Calculated properties

KAg₂PS₄ in No. 121 by r2SCAN => average volume per atom 22.7 Å^3/atom [expt.: volume = 22.56 Å³/atom (diffraction)]
Gd₂SCl₄ in No. 15 by r2SCAN => average volume per atom 23.9 Å^3/atom
Li₄Sr₃Si₂N₆ in No. 12 by r2SCAN => average volume per atom 12.2 Å^3/atom
vanadium(III) oxide in No. 45 by r2SCAN+U => average volume per atom 10.4 Å^3/atom [expt.: V2O3 (R-3c): volume = 9.88 Å³/atom (diffraction)]
RuTeSe in No. 198 by r2SCAN => average volume per atom 20.0 Å^3/atom
LiSrN in No. 131 by r2SCAN => average volume per atom 18.0 Å^3/atom
HfTi₂S₆ in No. 162 by r2SCAN+rVV10 => average volume per atom 20.3 Å^3/atom
HgZn₂Se₃ in No. 9 by r2SCAN+rVV10 => average volume per atom 24.4 Å^3/atom
Na₃MoO₃F₃ in No. 146 by r2SCAN => average volume per atom 13.1 Å^3/atom [expt.: volume = 13.31 Å³/atom (diffraction)]
MnAlCrO₄ in No. 74 by r2SCAN+U => average volume per atom 10.3 Å^3/atom
Ga2TiO5 in P21 by r2SCAN => average volume per atom 11.1 Å^3/atom
lanthanum nickel borocarbide in No. 139 by r2SCAN => average volume per atom 11.6 Å^3/atom